DFT results

Compound	Space group	System	Method	Remark	Computed minimum direct band gap [eV]	measured
As₄P₃Cl₃	Pc	+1.5% isotropic strain within the (001) plane	HSE06@PBE	-	1.222	-
CdI₂ (cadmium(II) iodide)	R-3m	-	PBE+D3	-	2.210	CdI2 (P63mc): smallest direct gap 3.8 eV (at an unstated temperature, by optical reflectivity, on a single crystal)
ferroelectric lithium tantalate	-	uniaxial [11-20] strain of +1%	PBE0@PBE	-	6.313	unstrained LiTaO3 (R3c): smallest direct gap 4.9 eV (298 K)
ordered Ge₀.₂₅Si₀.₇₅	R3m	-	r2SCAN	-	1.483	-
Ba₂Zr₆BCl₁₇	I4/m	at a pressure of 1.5 GPa	PBE0@PBE	-	2.434	-
MgSnO₂	P4mm	-	HSE06@PBE	-	2.785	-
ordered Sn₀.₅Ge₀.₅S	Pm	-	LDA	-	0.626	-
Pb₄Sb₂S₅Te₂	R-3m	uniaxial [1-100] strain of -0.8%	r2SCAN	-	0.473	-
YGaAl₂N₄	P-42m	-	HSE06	-	3.792	-
ZrSi2O6	C222	+4.5% biaxial strain in the (001) plane, other dimensions held	PBE0@PBE	-	7.390	-
AlNbO4	P-4m2	on the lattice of ScNbO4	HSE06	-	3.114	-
ReO3-type aluminum trifluoride	-	-	GW (G0W0 from LDA)	-	13.37	AlF3 (R-3c): band gap 11.0 eV (approximate value)
Pb₂AlNbO₆	P4/mmm	-	mBJ	-	1.384	-
3C-SiC	F-43m	+4.5% shear strain between [001] and [110]	LDA (VWN)	-	4.159	unstrained SiC (3C, F-43m): smallest direct gap 6.0 eV (298 K)
SiSe₂ (silicon diselenide)	P3₁21	-	PBE	-	1.819	-
KInBrI	R3m	at a pressure of 1.5 GPa	HSE06	-	3.186	-
ordered Zr₀.₅Hf₀.₅Se₂	P-4m2	-	revPBE	-	0.436	-
PbCdSe2	Cm	-	LDA	doubtful: the gap is so narrow that the bands may be crossed or inverted	1.111	-
SrC₂N₂S₂	C2/c	ε_biax = -3% in the (001) plane, all other strains zero	HSE06@PBE	-	4.974	-
ordered InAs₀.₅P₀.₅	P3m1	+2% isotropic strain within the (0001) plane	B3PW91	-	0.890	-
ordered Ga₀.₅Al₀.₅N	P3m1	lattice fixed to that of InAlN₂	PBEsol0	-	3.388	-
SnSi5	Imm2	at 0.5 GPa	PBE0@PBE	-	1.764	-
Pb₂ScNbO₆ (lead scandium niobate)	P4/mmm	-	HSEsol	-	2.328	Pb2ScNbO6 (alloy, Pm-3m): band gap 3.2 eV (optical absorption edge)
Ge5Si3	Cm	+1% biaxial strain in the (001) plane	r2SCAN	-	0.457	-
AuBiO2	P3m1	-	PBE+D3(BJ)	-	0.807	-
rock-salt aluminum nitride	-	-	LAK	-	6.943	AlN (F-43m): smallest direct gap 5.93 eV (film, spectroscopic ellipsometry)
ZnSn₃O₄	P4mm	at a pressure of 4.5 GPa	rVV10	-	1.465	-
ordered In₀.₅Al₀.₂₅Ga₀.₂₅P	P3m1	-	PBEsol+D3(BJ)	-	0.907	-
ordered SrTi₀.₅Zr₀.₅O₃	P4/mmm	at a pressure of 4 GPa	PBEsol	-	2.549	-
Hf₃SSe₅	R3	-0.5% isotropic strain within the (0001) plane	rev-vdW-DF2	-	1.177	-
ordered Mg₀.₂₅Cd₀.₃₇₅Zn₀.₃₇₅O	P3m1	+2.4% strain along the [0001] axis, no transverse cell relaxation	PBE0@PBE	-	2.361	-
ordered In₀.₅Ga₀.₅S	-	nanosheet, lattice fixed to that of InGaSe₂	r2SCAN+D4	-	1.680	-